Computed values

## BaMnGa2Ge in P4/mmm
DFT (PBEsol) results
remark: without LO-TO splitting
ω_max(Γ): 349 cm-1

## Ta2W2CN3 in Pm
MACE-MPA-0 (machine-learned potential) results
remark: without LO-TO splitting
ω_max(Γ): 514 cm-1

## tetragonal Ga₃BP₄ in P-4m2
GFN1-xTB (tight binding) results
remark: without LO-TO splitting
ω_max(Γ): 575 cm-1

## tetragonal Na₂CsNbO₄ in I-42m, (001) plane strained biaxially by -1%
PET-OMAD-S (machine-learned potential) results
remark: without LO-TO splitting
ω_max(Γ): 788 cm-1

## TaTiMo2Si4 in Pm
DFT (PBEsol) results
remark: without LO-TO splitting
ω_max(Γ): 457 cm-1

## rhombohedral CrTiCN in R3m, external pressure of 7.5 GPa
DFT (PBEsol) results
remark: without LO-TO splitting
ω_max(Γ): 728 cm-1

## trigonal Pb₂HgSe₂Te in P-3m1
r2SCAN meta-GGA results
remark: without LO-TO splitting
ω_max(Γ): 137 cm-1

## hexagonal Ga₂Sb in P6₃/mmc, uniaxial strain ∥ [0001]: +2.4%
DFT (PBEsol) results
remark: without LO-TO splitting
ω_max(Γ): 148 cm-1

## monoclinic GeBiTe₂Se in C2, (001) plane strained biaxially by +1%
PET-OMat-S+D3(BJ) (machine-learned potential) results
remark: without LO-TO splitting
ω_max(Γ): 286 cm-1

## tetragonal RuCu₃Al₄ in P4/mmm
MACE-MPA-0 (machine-learned potential) results
remark: without LO-TO splitting
ω_max(Γ): 347 cm-1

## monoclinic SiS₂ in Cc
PET-OMAD-S (machine-learned potential) results
remark: without LO-TO splitting
ω_max(Γ): 560 cm-1
observed: SiS2 (bulk chain structure of edge-sharing tetrahedra, Ibam): highest zone-centre phonon = 630 cm⁻¹ (Raman)

## tetragonal SrCa₂LaNi in P4/mmm
HSE06 hybrid DFT results
remark: without LO-TO splitting
ω_max(Γ): 181 cm-1

## orthorhombic C₃S₂ in Cmce
HSE06+D3 results
remark: without LO-TO splitting
ω_max(Γ): 2233 cm-1

## monoclinic BaCaBiTaO₆ in Cm, at the lattice parameters of BaSrBiTaO₆
SevenNet-0 (machine-learned potential) results
remark: without LO-TO splitting
ω_max(Γ): 711 cm-1

## TaRhCo in P63/mmc
MACE-MPA-0 (machine-learned potential) results
remark: without LO-TO splitting
ω_max(Γ): 234 cm-1

## monoclinic YAuS₂ in P2/m
DFT (PBEsol) results
remark: without LO-TO splitting
ω_max(Γ): 339 cm-1

## rhombohedral InGa₃PAs₃ in R3m, uniaxial strain ∥ [1-100]: +2%
CHGNet 0.3.0 (machine-learned potential) results
remark: without LO-TO splitting
ω_max(Γ): 226 cm-1

## rhombohedral H₄GeNCl₃ in R3, external pressure of 1 GPa
r2SCAN+D3(BJ) results
remark: without LO-TO splitting
ω_max(Γ): 3411 cm-1

## orthorhombic HfTiPt₂W₂ in Imm2
PET-OMat-S (machine-learned potential) results
remark: without LO-TO splitting
ω_max(Γ): 255 cm-1

## trigonal Cd₃ZnSe₂Te₂ in P3m1
DFT (PBEsol) results
remark: without LO-TO splitting
ω_max(Γ): 192 cm-1

## rhombohedral InCu₂Sn₄ in R-3m, +2% equibiaxial strain in (11-20), other strain components zero
PET-OMAD-S (machine-learned potential) results
remark: without LO-TO splitting
ω_max(Γ): 142 cm-1

## monoclinic Sc₅Nb₂O₁₂ in C2/m, (100) plane strained biaxially by -1.5%
PET-MAD-S 1.6 (machine-learned potential) results
remark: without LO-TO splitting
ω_max(Γ): 792 cm-1

## MoRh in P4/mmm
HSE12s results
remark: without LO-TO splitting
ω_max(Γ): 201 cm-1

## tetragonal AgCu₈ in I4/mmm
EAM (force field) results
remark: without LO-TO splitting
ω_max(Γ): 257 cm-1

## rhombohedral ordered In₀.₇₅Al₀.₂₅P in R3m, +1.5% shear deformation between [11-20] and [0001]
r2SCAN meta-GGA results
remark: without LO-TO splitting
ω_max(Γ): 437 cm-1

## MgCdPt2In2 in P-4m2
r2SCAN meta-GGA results
remark: without LO-TO splitting
ω_max(Γ): 242 cm-1

## monoclinic Bi₂S₃ in P2₁/m
r2SCAN meta-GGA results
remark: without LO-TO splitting
ω_max(Γ): 271 cm-1

## rhombohedral Mg₂Zn₃SSe₄ in R3m
HSE06 hybrid DFT results
remark: without LO-TO splitting
ω_max(Γ): 337 cm-1

## Sc2InN3 in Immm, at 15 GPa
r2SCAN meta-GGA results
remark: without LO-TO splitting
ω_max(Γ): 608 cm-1

## TiIrSi2 in Pmc21
PET-OMat-S (machine-learned potential) results
remark: without LO-TO splitting
ω_max(Γ): 467 cm-1

## NaRhF6 in R-3, -0.8% biaxial strain in the (0001) plane
DFT (PBEsol) results
remark: without LO-TO splitting
ω_max(Γ): 641 cm-1

## orthorhombic Ti₅Au in Cmmm
DFT (PBEsol) results
remark: without LO-TO splitting
ω_max(Γ): 271 cm-1